Calculated properties

## TmHg in Pm-3m
PBEsol, fully quasi-harmonic results
PBEsol orientation-averaged coefficient of linear thermal expansion α at 300 K in the full quasiharmonic approximation: 13.9 ×10⁻⁶ K⁻¹

## Be₃Cu in P6₃/mmc
r2SCAN with the coupling to phonons results
linear specific heat coefficient at the r2SCAN level: 2.78 mJ/(mol K²)

## LiPd2H in I4/mmm
r2SCAN results
density: 8.38 g/cc
cohesive energy per atom: 3.36 eV atom⁻¹
electronic density of states at the Fermi level N(E_F): 0.297 per eV per atom

## AuO₈Se₂Tl in C2/m
r2SCAN+rVV10 results
magnetization M: 0.0 μB per atom

## Au₂Te₄ThTl₂ in C2/m
r2SCAN, of the electrons alone, at long wavelengths results
n_max − n_min: 0.427
refractive index: 3.681

## spinel ZnGa2O4 in Fd-3m
HSE06 results
volume per atom: 10 Å3/atom

## BeLiP in P4/nmm, temperature: 600, doping: 20
scattering in proportion to the density of states in r2SCAN with spin-orbit coupling results
n-type Seebeck coefficient S (n = 10²⁰ cm⁻³, T = 600 K, scattering rate ∝ DOS): -120 μV K⁻¹
Seebeck coefficient at 600 K and a hole concentration of 10²⁰ cm⁻³ (scattering rate proportional to the DOS): 135 μV K⁻¹

## P₃Pd in Im-3
PBEsol, Reuss's bound at 300 K results
B_R (300 K, PBEsol): 119.8 GPa

## AlOs₂Si in P4/mmm
r2SCAN results
volume per atom: 13 Å3/atom

## Cl₆Cs₂Ge in Fm-3m
rev-vdW-DF2 results
volume per atom: 29 Å3/atom
experimental value: volume 29.56 Å³/atom (diffraction)

## NaCdBi in F-43m
PBEsol, Reuss's bound at 300 K results
B_R (300 K, PBEsol): 31 GPa

## HfSe₃ in P2₁/m
r2SCAN+D4 results
magnetization M: 0.0 μB per atom

## CrP2H in R-3m
r2SCAN+rVV10 results
magnetization M: 0.0 μB per atom

## Ge₂P₂Se₆ in R-3
r2SCAN+rVV10 results
highest hole effective mass in any crystal direction: 1.00 mₑ
splitting between the top two valence bands at the VBM: 0.50 eV
smallest vertical gap to the next band up among states near the conduction band edge: 0.97 eV
closest approach in energy of the top valence band to the next lower band around the VBM: 0.33 eV
energy of the lowest opposite-spin conduction state above the conduction band minimum: 0.00 eV
energy separation between the VBM and the opposite-spin valence band edge: 0.00 eV

## fluorite-type Ga₂Pt
phonons alone in r2SCAN, at 300 K results
electron MFP at 300 K: 8.0 nm

## AlNa₅S₄ in P-42m
a calculation of effective masses (r2SCAN on HSE06's structure, without spin-orbit coupling) results
avg. m_h*: 2.90 mₑ
electron effective mass for density of states calculations: 0.35 mₑ
lightest principal electron mass: 0.35 mₑ
electron effective mass in the heaviest direction: 0.36 mₑ
interband spacing to the next-higher band at the electron band edge: 1.50 eV
DOS effective mass m_d* for holes: 4.77 mₑ

## ScCo2Si2 in I4/mmm
r2SCAN results
formation energy from the elements: -0.7 eV atom⁻¹

## CaNi2B2N in I4/mmm
r2SCAN results
magnetization M: 0.0 μB per atom

## ThAg2As2 in P-3m1
HSE06 results
volume per atom: 23 Å3/atom

## Ba₂Na₄O in P-3m1
r2SCAN+rVV10 results
density: 2.52 g/cc
cohesive energy per atom: 2.43 eV atom⁻¹
electronic density of states at the Fermi level N(E_F): 0.625 per eV per atom

## CNb in P6₃/mmc
r2SCAN results
volume per atom: 11 Å3/atom
experimental value: CNb (Fm-3m): volume 11.16 Å³/atom (diffraction)

## Br₂Ca in Pnma
r2SCAN+rVV10 results
formation energy from the elements: -2.2 eV atom⁻¹
experimental value: Br2Ca (Pnnm): formation enthalpy -682.8 kJ/mol

## Bi₂Pd₂Te₅ in P-3m1
r2SCAN results
magnetization M: 0.0 μB per atom

## AgAsMoO₆ in Pnma
r2SCAN results
formation energy from the elements: -1.5 eV atom⁻¹

## Ca₂O₆PtTi in P2₁/c
HSE06 results
theoretical energy gap: 2.4 eV

## BaCaO₆Sr₄ in C2/m
r2SCAN results
CBM effective mass: 0.54 mₑ

## B₄Mo₂Sc in Immm
linear response in r2SCAN results
λ_ep (r2SCAN): 0.41

## Na5LiSn2 in I-42d
r2SCAN, from the optical spectrum results
plasma frequency of the Drude term: 2.96 eV

## Bi₄O₁₃Re₂ in P2₁
vdW-DF-cx results
magnetization M: 0.0 μB per atom

## Br₂Cs₃GeI₃ in Amm2
a learned potential, harmonic, on a structure that the potential relaxed and DFT didn't results
lowest Γ-point optical phonon frequency from a machine-learned potential (negative if imaginary): 12 cm-1
MLIP highest zone-center phonon frequency without the non-analytical correction: 135 cm-1
lowest cell-doubling zone-boundary phonon frequency (MLIP, imaginary modes shown as negative): 7 cm-1
largest imaginary phonon frequency from a machine-learning potential (given as negative, 0 if none): 0 cm-1
phonon ω_max (MLIP): 212 cm-1
average phonon frequency from a machine-learning interatomic potential: 67 cm-1

## chrysoberyl-type BeCr₂O₄
r2SCAN+U results
maximum local magnetic moment: 2.46 μB
magnetic polarization J: 0.00 T
energy gain of the FM state over the most stable alternative spin configuration: -13 meV per magnetic atom
experimental value: ordered moment 2.75 μB (for Cr, 4.2 K, Cr II site)

## HfN₂ in I4/mcm
LDA results
inverse absorption coefficient α⁻¹ at 30.4 nm from time-dependent density functional theory: 5.0 nm
inverse absorption coefficient α⁻¹ at 58.4 nm from time-dependent density functional theory: 5.9 nm
30.4 nm reflectivity calculated with time-dependent DFT: 5.85 %
58.4 nm reflectivity calculated with time-dependent DFT: 17.0 %